DFT results

Within r2SCAN, from the Fermi surface, SrRh2Al10 in Cmcm is found to have a mean plasma frequency of 2.77 eV.
the scandium selenide Sc₃Se₄ in R3̄m, rhombohedral was studied in r2SCAN, from the Fermi surface, where its mean plasma frequency equals 2.35 eV.
Within r2SCAN, from the Fermi surface, A15 Mo₃Sn is found to have a mean plasma frequency of 5.33 eV.
the cobalt gallium germanide Co₃Ga₂Ge in Cmmm, orthorhombic was studied in r2SCAN, from the Fermi surface, where its mean plasma frequency equals 5.51 eV.
the molybdenum aluminum silicide Mo₃Al₂Si₄ in C2, monoclinic was studied in r2SCAN, from the Fermi surface, where its mean plasma frequency equals 2.64 eV.
Within r2SCAN+rVV10, from the Fermi surface, the sodium tin phosphide NaSn₂P₂ in R3̄m, rhombohedral is found to have a mean plasma frequency of 2.63 eV.
W₃Mo intermetallic in Fm3̄m, cubic was studied in r2SCAN, from the Fermi surface, where its mean plasma frequency equals 7.19 eV.
Rh3Tl2S2 in R-3m was studied in r2SCAN, from the Fermi surface, where its mean plasma frequency equals 2.95 eV.
C49-TiSi₂ was studied in r2SCAN, from the Fermi surface, where its mean plasma frequency equals 3.28 eV. In the lab, TiSi2 (Fddd) shows a plasma energy of 4.2 eV (Drude fit to optical constants).
LaZrIr in P4/nmm was studied in r2SCAN+D4, from the Fermi surface, where its mean plasma frequency equals 4.52 eV.
the nickel cobalt oxide NiCoO₃ in R3̄, rhombohedral was studied in r2SCAN, from the Fermi surface, where its mean plasma frequency equals 1.65 eV.
Zr4TaN4 in I4/m was studied in r2SCAN, from the Fermi surface, where its mean plasma frequency equals 3.50 eV.
Within r2SCAN, from the Fermi surface, the palladium indium arsenide Pd₂InAs in P2₁/c, monoclinic is found to have a mean plasma frequency of 3.68 eV.
Within r2SCAN+rVV10, from the Fermi surface, Sb₄As₃ in R3̄m, rhombohedral is found to have a mean plasma frequency of 2.07 eV.
Within r2SCAN, from the Fermi surface, Sc₃GeAs₂ in Immm, orthorhombic is found to have a mean plasma frequency of 3.78 eV.
Within r2SCAN, from the Fermi surface, the lithium calcium tantalum oxide Li₂Ca₂Ta₃O₁₀ in I4/mmm, tetragonal is found to have a mean plasma frequency of 2.53 eV.
Pt2CuBe in P4/mmm was studied in r2SCAN, from the Fermi surface, where its mean plasma frequency equals 6.89 eV.
the lithium hafnium sulfide LiHfS₂ in R3m, rhombohedral was studied in r2SCAN+rVV10, from the Fermi surface, where its mean plasma frequency equals 4.31 eV.
Within r2SCAN, from the Fermi surface, NiRhSn₄ intermetallic in P4/mmm, tetragonal is found to have a mean plasma frequency of 5.27 eV.
Within r2SCAN+rVV10, from the Fermi surface, cubic perovskite BaNbO₃ is found to have a mean plasma frequency of 4.73 eV.
GeSbTe₃ in R3m, rhombohedral was studied in r2SCAN+rVV10, from the Fermi surface, where its mean plasma frequency equals 3.95 eV.
the yttrium osmium carbide Y₂OsC₂ in Pnma, orthorhombic was studied in r2SCAN, from the Fermi surface, where its mean plasma frequency equals 2.36 eV.
PrPd2Au4 in I4/mmm was studied in r2SCAN, from the Fermi surface, where its mean plasma frequency equals 4.46 eV.
Li₂CoGa₈ intermetallic in P4/mmm, tetragonal was studied in r2SCAN, from the Fermi surface, where its mean plasma frequency equals 6.37 eV.